DFT results

Crystal & Space group & Case & Theory & Remark & Result & experimental value \\
\hline
rutile NbO2 & - & - & revTPSS & - & DOS within ~0.2 eV of E_F 0.493 states/eV per atom & - \\
rhombohedral KCsI2 & R-3m, No. 166 & at 2 GPa & DFT (PBE) & - & shear modulus (VRH average) 6.33 GPa; E_Hill 17.10 GPa; elastic stiffness c11 26.80 GPa; elastic stiffness c12 11.40 GPa; elastic stiffness c13 17.74 GPa & - \\
tetragonal Al2Pt & I4/mcm, No. 140 & - & DFT (r2SCAN) & - & average volume per atom 16 A^3/atom & Al2Pt (Fm-3m): volume = 17.20 Å³/atom (diffraction) \\
B2 MoW & - & - & PET-MAD-S 1.6 (machine-learned potential) & without LO-TO splitting & highest-frequency Γ mode without LO–TO splitting 178 cm^-1 & - \\